Computed values

crystal & space group & system & functional & remark & result & lab value \\
\hline
HgBeSe2 & I-42d & - & AFQMC on cohesion (against r2SCAN+rVV10) & - & change in cohesive energy on going from DFT to auxiliary-field QMC -0.15 eV atom⁻¹ & - \\
B20 RuSi & - & - & HSE06 hybrid DFT & - & elastic modulus E at the HSE06 level 329 GPa; shear modulus μ 129.1 GPa; bulk modulus K at the HSE06 level 242 GPa; Poisson ratio ν of the polycrystalline aggregate 0.273 & - \\
Ba$_2$InRuO$_6$ & P$\bar{3}$m1, #164 & - & r2SCAN meta-GGA & - & formation enthalpy -2.2 eV atom⁻¹ & - \\
LiNbO3-type MgSnO$_3$ & - & - & GGA-PBEsol & - & net magnetization 0.0 Bohr magnetons per atom & - \\
calcite-type GaBO$_3$ & - & - & r2SCAN meta-GGA & - & shear modulus μ 117 GPa; Young modulus 297 GPa & - \\
alpha-Ta$_2$C & - & face: (0 0 1) & r2SCAN meta-GGA & - & (001) surface energy (lowest-energy termination) 3.13 J/m²; work function of the most stable (001) termination 4.95 eV & - \\
ordered Mg$_{0.2}$Zn$_{0.8}$S & P3m1, #156 & - & r2SCAN+rVV10 & - & V/N 20 Å3/atom & - \\
Cr2(PO4)(P2O7) & C2/c & - & HSE06 hybrid DFT & - & largest local moment 2.13 μ_B; saturation magnetic polarisation J$_s$ 0.30 T; lowest energy among non-FM spin configurations, referenced to FM 1 meV per magnetic atom & - \\
γ-LiBO$_2$ & - & - & HSE06 hybrid DFT & - & calculated energy gap 9.2 eV & LiBO2 (P21/c): optical gap 7.56 eV (vacuum-UV transmission cutoff) \\
CaRu$_2$B$_2$ & Fddd, #70 & non-spin-polarized & r2SCAN meta-GGA & - & ρ 6.06 g cm⁻³; crystal binding energy relative to isolated atoms 5.80 eV atom⁻¹; N(E$_F$) 0.51 per eV per atom & - \\
ordered In$_{1.5}$Ga$_{0.5}$O$_3$ & R$\bar{3}$, #148 & - & G0W0 with the Bethe-Salpeter equation (from r2SCAN) & estimated for the indirect exciton, with the direct one at 3.29 eV & calculated optical gap E$_{opt}$ from G_0W_0 plus the Bethe-Salpeter equation 3.17 eV & - \\
Ga$_2$Si$_2$O$_7$ & P2$_1$/c, #14 & - & HSE06 hybrid DFT & - & calculated energy gap 5.8 eV & - \\
GdMgSn(1 1 4) slab & I4/mmm, #139 & - & r2SCAN meta-GGA & - & surface energy σ 1.0 J/m² & - \\
BaMg2F6 & P4/mmm & - & AFQMC on cohesion (with the RPA's size correction) & - & auxiliary-field QMC cohesive energy E$_{coh}$ 5.057 eV atom⁻¹; ratio of the correlation contribution to the total cohesive energy 24 % & - \\
MnCoB & Fmmm, #69 & - & r2SCAN+DMFT at 600 K with a fixed double counting, paramagnetic & - & paramagnetic DMFT band gap 0.0 eV; largest DMFT instantaneous on-site magnetic moment (z component) 2.14 μ_B; largest PM-state long-lived site magnetic moment along one axis calculated with DMFT 0.93 μ_B & - \\
Rb$_3$BP$_2$ & C2/c, #15 & - & r2SCAN meta-GGA & - & shear modulus μ 8 GPa; Young modulus 22 GPa & - \\
LiTl$_2$GaF$_6$(3 3 1) slab & Fm$\bar{3}$m, #225 & - & r2SCAN meta-GGA & - & surface energy σ 0.3 J/m² & - \\
ordered CoGa$_{0.5}$Al$_{0.5}$(0 0 1) slab & P4/mmm, #123 & - & r2SCAN meta-GGA & - & surface energy σ 2.5 J/m² & - \\
CrO(PO$_4$) & P4/n, #85 & - & PBEsol with spin-orbit coupling in second variation & hardly tested for such a crystal & orbital contribution μ$_L$ to the moment of the most magnetic atom in PBEsol -0.013 μ_B & - \\
sodalite-type Sr$_4$Al$_6$O$_{12}$Te & - & - & r2SCAN meta-GGA & - & net magnetization 0.0 Bohr magnetons per atom & - \\
BaMnSe$_3$ & C2/c, #15 & - & r2SCAN+rVV10 & - & ρ 5.67 g cm⁻³; formation energy with respect to competing phases 26 meV/atom; crystal binding energy relative to isolated atoms 4.11 eV atom⁻¹ & - \\
AlS & R3m, #160 & - & r2SCAN meta-GGA & - & K$_0$ 25 GPa & - \\
FeAl & P4/mmm, #123 & - & revTPSS & - & largest local moment 1.14 μ_B; saturation magnetic polarisation J$_s$ 0.00 T; Fermi-level spin polarization magnitude 0.00 %; lowest energy among non-FM spin configurations, referenced to FM -7 meV per magnetic atom & FeAl (Pm-3m): ordered moment 0 μB (for Fe) \\
GaAl$_2$(PO$_4$)$_3$ & C2, #5 & - & r2SCAN meta-GGA & - & net magnetization 0.0 Bohr magnetons per atom & - \\